Computed values

According to DFT (r2SCAN), substitutional Zn on the In site in silver indium telluride (R-3m) (sublattice concentration 1/7) has an average DOS within approximately ±0.4 eV of the Fermi level of 0.454 states/eV per atom.
At the SevenNet-l3i5 (machine-learned potential) level, calcite-type titanium borate (R-3c) shows an average volume per atom of 9.6 Å3/atom. As measured, TiBO3 (R-3c) has a volume of 9.42 Å³/atom (diffraction).
At the SevenNet-0 (machine-learned potential) level, the (100) face of HfNiSi<sub>2</sub> (Pmn2<sub>1</sub>) (7.7 Å thick layer) shows a γ<sub>surf</sub> of 1.18 J/m2.
At the DFT-PBE level, the (10-10) face of MnZnTe<sub>2</sub> (P-3m1) (3.6 Å thick layer) shows an average nearest-neighbor distance of 2.811 angstrom, a slab thickness between the outermost nuclei of 2.043 angstrom and a smallest interatomic separation of 2.790 angstrom.
According to DFT-PBEsol, Hg<sub>2</sub>Zn<sub>3</sub>S<sub>4</sub>Se (R3m) has a formation energy per atom of -0.52 eV/atom.
At the vdW-DF-cx level, cobalt (Fm-3m) shows an average DOS within approximately ±0.2 eV of the Fermi level of 1.156 states/eV per atom, a Fermi velocity averaged over the Fermi surface of 3.713 10⁵ m/s, a spin polarization P close to the Fermi level of -72.27 % and a maximum local spin moment of 1.580 μB. Experimentally, Co (cubic close-packed (fcc), nanocrystalline, Fm-3m) has an ordered moment of 1.8 μB (film, 21.6 nm, for Co, 300 K, SQUID magnetometry).
According to PET-OMat-S (machine-learned potential), the (010) surface of FeNiB2 (Pmc21) (3.9 Å film) has a γ<sub>surf</sub> of 2.30 J/m2.
At the DFT (r2SCAN) level, a neutral Al vacancy (site 4 of 4) in InAl<sub>2</sub>N<sub>3</sub> (P3m1) (36-site supercell) (remark: doubtful: the moment doesn't fit the electron count, so bands are partly filled on this k-mesh) shows a total magnetic moment per cell of 2.75 μB and a maximum local spin moment of 0.468 μB.
At the DFT-PBE level, the (100) surface of Li3PS4 (I-42m) (11.2 Å film) shows an average nearest-neighbor distance of 2.176 angstrom, a slab thickness between the outermost nuclei of 10.81 angstrom and a smallest interatomic separation of 2.025 angstrom.
According to DFT-PBE, neutral S on the Se site in a sheet of TiSSe (36-site supercell) has an E<sub>vac</sub> − E<sub>F</sub> of 5.47 eV.
At the MACE-MPA-0+D3(BJ) (machine-learned potential) level, a 2D form of ordered GeAs<sub>0.5</sub>P<sub>0.5</sub> shows a formation energy per atom of 0.10 eV/atom.
According to DFT-PBE, substitutional Zr on the Hf site (4-fold site) in Hf<sub>3</sub>Ge<sub>2</sub> (P4/mbm) (sublattice concentration 1/18) has an a-axis length of 7.164 angstrom, a unit-cell edge length c of 3.701 angstrom, an average nearest-neighbor distance at the 4-coordinate dopant site of 2.813 angstrom and a relative variation of the volume per atom of 0.198 %.
According to rev-vdW-DF2, a 2D form of ordered W<sub>0.25</sub>Mo<sub>0.75</sub>O<sub>3</sub> (Amm2) (number of layers: 1) (remark: doubtful) has an IP of 8.26 eV.
At the revTPSS level, CdZnAl<sub>4</sub>O<sub>8</sub> (F-43m) shows a calculated largest gap near E<sub>F</sub> of 3.266 eV and a calculated gap between the highest occupied and lowest unoccupied levels of 3.266 eV.
At the revPBE level, a 2D form of iron selenide (P4/nmm) (number of layers: 1) (remark: doubtful) shows an average DOS within approximately ±0.2 eV of the Fermi level of 0.717 states/eV per atom.
At the DFT (r2SCAN) level, the (0001) surface of alpha-quartz SiO2 (P3121) (9.2 Å film) shows an E<sub>vac</sub> − E<sub>CBM</sub> of 4.68 eV. In experiments on SiO2 (amorphous), the electron affinity is 0.9 eV (298 K).
According to SevenNet-l3i5 (machine-learned potential), ordered Si<sub>0.5</sub>Ge<sub>0.25</sub>Sn<sub>0.25</sub> (P3m1) has a formation energy per atom of 0.16 eV/atom.
At the DFT-PBEsol level, the (11-20) face of ZrTiVN<sub>3</sub> (P3m1) (9.1 Å thick layer) shows an average DOS within approximately ±0.2 eV of the Fermi level of 0.505 states/eV per atom.
According to MEAM (force field), CoCu<sub>3</sub> (C2/c) has an average volume per atom of 11.8 Å3/atom.
According to RPBE+D3, a sheet of BiTeCl (P63mc) (3 layers) (remark: doubtful) has an IP of 6.76 eV.
At the DFT-PBE level, the (100) face of TaV (P2<sub>1</sub>/m) (5.5 Å thick layer) shows an average nearest-neighbor distance of 2.567 angstrom, a slab thickness between the outermost nuclei of 4.241 angstrom and a smallest interatomic separation of 2.451 angstrom.
According to revPBE, substitutional N on the O site (site 7 of 9) in lanthanum yttrium oxide (P3m1) (x_N = 3.7%) (remark: doubtful) has a total magnetic moment per cell of 1 μB and a maximum local spin moment of 0.580 μB.
At the DFT-PBEsol level, the (110) face of magnesium silicide (Fm-3m) (6.7 Å thick layer) (remark: doubtful: it includes the strain energy of another functional's geometry) shows a γ<sub>surf</sub> of 0.95 J/m2.
According to HSE06@PBE, the (11-20) face of LaAgO<sub>2</sub> (R-3m) (5.8 Å thick layer) has an E<sub>vac</sub> − E<sub>CBM</sub> of 1.55 eV.